| Formula | Symmetry | Case | Functional | Remark | Refractive index n | Optical birefringence | lab value |
|---|---|---|---|---|---|---|---|
| zircon (ZrSiO₄) | - | - | DFT-PBEsol | of the electrons alone, at long wavelengths | 2.05 | 0.0554 | refractive index = 1.96 (zircon), size of the birefringence = 0.055 (zircon, single crystal, visible) |
| cubic perovskite SrTiO₃ | - | - | RPBE | of the electrons alone, at long wavelengths | 2.51 | 0.000 | refractive index = 2.38 (cubic, at 656.3 nm); SrTiO3 (phase not stated): size of the birefringence = 0.001 (single crystal, 99% 18O-substituted, ferroelectric, approximate low-temperature maximum, zero field, rotating analyzer) |
| cubic Sc₂O₃ | Ia-3 | - | DFT (LDA) | of the electrons alone, at long wavelengths | 2.16 | 0.000 | refractive index = 1.9943 (cubic, at 589 nm) |
| spinel CoCr₂O₄ | - | - | HSEsol | of the electrons alone, at long wavelengths | 2.20 | 0.000 | - |
| Sr₂CuO₂Cl₂ | I4/mmm | geometry optimized with r2SCAN | r2SCAN with independent particles and G0W0's gap, at 589 nm | - | 2.77 | 1.22 | - |
| oldhamite (CaS) | - | - | DFT-HSE06 | of the electrons alone, at long wavelengths | 2.11 | 0.000 | - |
| BaSO₄ | Pnma | - | PBE0 | of the electrons alone, at long wavelengths | 1.62 | 0.0131 | refractive index = 1.637 (barite, single crystal, at 589 nm), size of the birefringence = 0.012 (barytes, at 589 nm, gamma minus alpha) |
| α-Al₂O₃ | R-3c | - | DFT-r2SCAN | of the electrons alone, at long wavelengths | 1.75 | 0.00877 | refractive index = 1.767 (corundum, ceramic, at 532 nm, prism coupling), size of the birefringence = 0.008 (corundum, single crystal, visible) |
| perovskite BaSnO₃ | - | - | DFT-PBE | of the electrons alone, at long wavelengths | 2.28 | 0.000 | refractive index = 1.92 (cubic perovskite, single crystal, at 1800 nm) |
| B2 CsBr | - | - | r2SCAN0 | of the electrons alone, at long wavelengths | 1.67 | 0.000 | refractive index = 1.669 (n infinity, electronic long-wavelength limit) |
| Ca3Ga3TaSi2O14 | P321 | - | DFT-PBE | of the electrons alone, at long wavelengths | 1.87 | 0.0775 | - |
| zinc-blende InP | F-43m | - | r2SCAN+D3 | of the electrons alone, at long wavelengths | 3.10 | 0.000 | refractive index = 3.45 (zincblende, 298 K) |
| wolframite-type MnMoO₄ | - | - | DFT-PBE | of the electrons alone, at long wavelengths | 3.56 | 0.845 | MnMoO4 (C2/m): refractive index = 2.11 (mean index, strongly birefringent) |
| α-GeSe | - | at the r2SCAN+rVV10 geometry | r2SCAN+rVV10 with independent particles and r2SCAN+rVV10's gap | at long wavelengths | 3.67 | 0.0905 | refractive index = 4.25 (at 589 nm) |
| TmFeO₃ | Pnma | - | HSEsol | of the electrons alone, at long wavelengths | 2.24 | 0.0604 | - |
| wolframite-type MgMoO₄ | P2/c | - | r2SCAN0 | of the electrons alone, at long wavelengths | 2.01 | 0.209 | MgMoO4 (C2/m): refractive index = 1.84 (powder, at 589 nm, greatest principal value, grain immersion in white light) |